With LDA (VWN)+SOC, we obtain for Al2Ti in Immm (on the lattice of Al2Cu) an average DOS within approximately ±0.2 eV of the Fermi level of 1.173 states/eV per atom and an average electron speed at the Fermi level of 2.713 10⁵ m/s.
Calculations on cubic zinc monoselenide (+2% biaxial strain in the (110) plane) with GW (G0W0@PBE) yield a calculated smallest valence-to-conduction band gap at the same k-point of 2.111 eV. Measurements on unstrained ZnSe (F-43m) find a band gap of 2.7 eV (bulk).
With DFT (PBEsol), we obtain for CsCl-type ruthenium monoaluminide a lattice parameter along the a axis of 2.976 Å, a crystal density of 8.068 g/cm3, a mean nearest-neighbour distance of 2.577 Å, a shortest Al–neighbor distance in the first coordination shell of 2.577 Å and a maximum first-shell bond length around aluminum of 2.577 Å. Experimentally, it has a = 2.992 Å (diffraction) and a density of 7.87 g/cm³ (CsCl type (B2), theoretical density).
With DFT (PBE), we obtain for TiRuAgAl in I-4m2, #119 a volume of 15.4 Å³/atom.
Calculations on zinc indate in Fd-3m, #227 (on the lattice of ZnGa2O4) with HSE06@PBE yield a calculated smallest valence-to-conduction band gap at the same k-point of 4.030 eV.
With DFT (PBE), we obtain for Ti2CAl MAX phase in P63/mmc an average DOS within approximately ±0.2 eV of the Fermi level of 0.348 states/eV per atom.
With DFT (PBEsol), we obtain for rock-salt LaS in Fm-3m a c44 of 23.35 GPa, an unscreened plasma energy averaged over polarisation directions of 5.867 eV, a ⟨ρλ⟩ (orientational average) of 10.96 10⁻¹⁶ Ω m², a VRH Poisson's ratio of 0.292, a polycrystalline P-wave velocity of 5.051 km/s and a transverse wave speed cT in a polycrystalline solid of 2.736 km/s.
Calculations on nickel monoaluminide in P4/mmm, #123 (on the lattice of NiCu) with DFT (PBEsol) yield a frequency of the lowest Γ-point optical mode (negative values denote imaginary frequencies) of 272.6 cm^-1.
Calculations on NbW in Pm-3m, #221 with PET-OMAD-S (machine-learned potential) yield a volume of 16.5 Å³/atom.
With DFT (PBEsol), we obtain for ordered Ta0.5Nb0.5P in P4/mmm, #123 a c33 of 473.4 GPa, a c44 of 44.83 GPa, a VRH Poisson's ratio of 0.302, a polycrystalline P-wave velocity of 5.916 km/s, a transverse wave speed cT in a polycrystalline solid of 3.151 km/s and a Debye temperature (elastic) of 417.7 K.
Calculations on AuAg2In in P3m1, #156 with r2SCAN meta-GGA (remark: without LO-TO splitting) yield an ω_max(Γ) of 156 cm^-1.
Calculations on Ta in Im-3m (at 3 GPa) with DFT (PBEsol) yield a bulk resistivity at room temperature of 11.8 μΩ·cm. Experiment gives Ta (Im-3m) at ambient pressure a resistivity of 12.5 μΩ cm.
Calculations on Al4As3N in P-43m, #215 with DFT (PBEsol) yield a polycrystalline P-wave velocity of 6.314 km/s, a transverse wave speed cT in a polycrystalline solid of 3.472 km/s and a Debye temperature (elastic) of 432.3 K.
With DFT (PBEsol), we obtain for LiBaAs in P-6m2, #187 (at 1 GPa) (remark: without LO-TO splitting) an ω_max(Γ) of 377 cm^-1.
Calculations on wurtzite zinc monosulfide in P6_3mc, #186 (at 10 GPa) with DFT (PBEsol) yield a volume change of -9.663 %.
With DFT (PBEsol), we obtain for Hf2TiC3 in P-3m1, #164 a c33 of 473.6 GPa, a c44 of 193.7 GPa, an unscreened plasma energy averaged over polarisation directions of 3.578 eV, a basal-plane Drude plasma energy ħω_p of 3.530 eV, a Drude plasma energy ħω_p along the c axis of 3.672 eV and a ⟨ρλ⟩ (orientational average) of 25.14 10⁻¹⁶ Ω m².